cubic CsSnBr3 (Pm-3m): theory against experiment

Lattice thermal conductivity at 300 K
- calculated, Slack's formula on r2SCAN+rVV10's elastic constants: 1.2 W/(m K)
- measured: 0.6 W/(m K) (thermal conductivity, 295 K)

Lattice constant a
- calculated, DFT (PBEsol): 5.783 Å
- calculated, r2SCAN meta-GGA: 5.842 Å
- calculated, DFT (PBE): 5.91 Å
- measured: 5.803 Å (cubic perovskite, 300 K, powder XRD)
- measured: 5.804 Å (powder, 300 K)